Simulation summary

Zn3Mg2Se3Te2 [No. 8] by DFT-r2SCAN -> V/N 27 A^3/atom
Ba3HfZrTiO9 [P3m1], -1% biaxial strain in the (0001) plane by vdW-DF2 -> V/N 15 A^3/atom
Li4Cs2Br5Cl [No. 121] by DFT-r2SCAN -> V/N 29 A^3/atom
hexagonal diamond (carbon), relaxed from the hexagonal diamond structure by r2SCAN+rVV10 -> V/N 6 A^3/atom; vs expt.: volume = 5.66 Å³/atom (diffraction)
BiYLa4O6 [No. 12] by DFT-PBEsol -> V/N 18 A^3/atom
3R-NbSe2 [R3m] by r2SCAN+rVV10 -> V/N 22 A^3/atom; vs expt.: volume = 21.62 Å³/atom (diffraction)
In2ZnS2Se2 [No. 1], pressure: 8 GPa by PET-OMat-S+D3(BJ) (machine-learned potential) -> V/N 22 A^3/atom
Mo3TiS4Te4 [No. 156], +0.5% [11-20] uniaxial strain by HSE06+D3(BJ) -> V/N 20 A^3/atom
CaCdLaAg [P4mm] by DFT-HSE06 -> V/N 29 A^3/atom
In4AlAs3Sb2 [Cm] by PET-OMat-S (machine-learned potential) -> V/N 31 A^3/atom
Co4Nb3TaSi4 [No. 215] by DFT-PBEsol -> V/N 14 A^3/atom
ZnHg2BeTe4 [No. 160], ε_biax = +1.2% in the (10-10) plane by MACE-MPA-0 (machine-learned potential) -> V/N 32 A^3/atom
argon [No. 223], pressure: 6 GPa by vdW-DF2 -> V/N 25 A^3/atom
CsFr3Br4F4 [No. 38] by DFT-HSE06 -> V/N 33 A^3/atom
OsRuSb4 [P2/m] by OFR2 -> V/N 21 A^3/atom
CoCs2S2F [No. 164], +0.75% [0001] uniaxial strain by r2SCAN+rVV10 -> V/N 22 A^3/atom
Zn2Hg2Se3S [No. 5] by DFT-HSE06 -> V/N 25 A^3/atom
Mn3Mg3Se4Te2 [No. 156] by DFT-PBEsol (remark: not the ground state) -> V/N 27 A^3/atom
IrNb5 [No. 10] by MACE-MPA-0 (machine-learned potential) -> V/N 17 A^3/atom
ScZrN [P-6m2] by HSE12s -> V/N 16 A^3/atom
B2 CuPd [No. 221], pressure: 4 GPa by DFT-r2SCAN -> V/N 13 A^3/atom; vs expt.: CuPd (Pm-3m) at ambient pressure: volume = 13.34 Å³/atom (diffraction)
AlTa [No. 198] by TM -> V/N 17 A^3/atom
AlPt2Co2 [No. 12] by MACE-MPA-0 (machine-learned potential) -> V/N 14 A^3/atom
GaAlSe2 [No. 8] by DFT (LDA) -> V/N 24 A^3/atom